{"compound": "AgCaNaS4Sn", "space_group": "I-4", "method": "r2SCAN", "D_calc [g/cm^3]": 3.208, "nearest-neighbor distance averaged over all atoms [angstrom]": 2.507, "unit-cell edge length a [angstrom]": 6.106, "unit-cell parameter c [angstrom]": 11.61, "⟨d⟩ from the Ca site to its 4 NNs [angstrom]": 2.747}
{"compound": "Sr2CdO3", "space_group": "Imm2", "method": "SevenNet-l3i5 (machine-learned potential)", "lowest q = 0 optical phonon frequency ν_opt (minus sign if imaginary) [1/cm]": 87.41}
{"compound": "GeRu4Si", "space_group": "P4/mmm", "method": "HSE06", "ΔH_f [eV per atom]": 0.06}
{"compound": "GeLa2Rh3", "space_group": "R-3m", "system": "lattice fixed to that of Y2Rh3Ge", "method": "r2SCAN", "nearest-neighbor distance averaged over all atoms [angstrom]": 2.661, "⟨d⟩ from the La site to its 16 NNs [angstrom]": 3.160}
{"compound": "BeGa2SeTe3", "space_group": "P1", "method": "PBEsol", "B_0 [GPa]": 40}
{"compound": "trilithium antimonide", "space_group": "Fm-3m", "method": "HSE06", "unit-cell edge length a [angstrom]": 6.514, "D_calc [g/cm^3]": 3.426, "nearest-neighbor distance averaged over all atoms [angstrom]": 2.821, "avg. distance from Li to its 8 NNs [angstrom]": 2.821, "observed": "a = 6.594 Å (powder X-ray diffraction), density = 3.29 g/cm³ (β)"}
{"compound": "AlCInTi2", "space_group": "P4/mmm", "method": "WC", "computed E_gap [eV]": 0.00}
{"compound": "As2B3InSb2", "space_group": "P-4m2", "method": "r2SCAN", "V/N [Å³/atom]": 19.2}